Calculated properties

PBEsol gives the (010) surface of Ag2S (Cmcm) (13.9 Å film) an electron affinity of 4.7 eV. Experiment gives Ag2S (P21/c) an electron affinity of 3.66 eV. rVV10 predicts that a neutral Mo self-interstitial (Mo_i) in 3R-molybdenum diselenide (R3m, rhombohedral) (36-atom host supercell, Se-rich regime) has a formation energy of 5.7 eV. PBEsol predicts that the (101) surface of KFe2As2 (I4/mmm) (7.1 Å film) has a mean distance to the nearest neighbour of 2.490 Å, a distance between the film's outermost nuclei of 6.113 Å and a shortest distance between two atoms of 2.265 Å. PBEsol gives CeSi (Pnma) a volume of 22 Å³/atom. Measurements on CeSi (Pnma) find a volume of 24.42 Å³/atom (diffraction).